DFT results

FrCuF3 (space group C2/c) was studied in r²SCAN, where its V/N equals 18 Å^3/atom.
Sr2BiTaO6 (space group R3, No. 146) was studied in HSE, where its V/N equals 15 Å^3/atom.
Within r²SCAN, Li3Cr2O5 (space group C2) is found to have a V/N of 8 Å^3/atom.
Within r²SCAN, Cs2AsF5 (space group Cmcm, No. 63) is found to have a V/N of 20 Å^3/atom.
Within r²SCAN, BaCo2Si2 (space group I4/mmm, No. 139) is found to have a V/N of 19 Å^3/atom.
CaRuP (space group P4/nmm, No. 129) was studied in r²SCAN, where its V/N equals 18 Å^3/atom.
Within r²SCAN, Ti5GaSb2 (space group I4/mcm, No. 140) is found to have a V/N of 18 Å^3/atom.
2H-NbSe2 was studied in optB86b-vdW, where its V/N equals 22 Å^3/atom. When NbSe2 (P63/mmc) is measured, the volume is 21.44 Å³/atom (diffraction).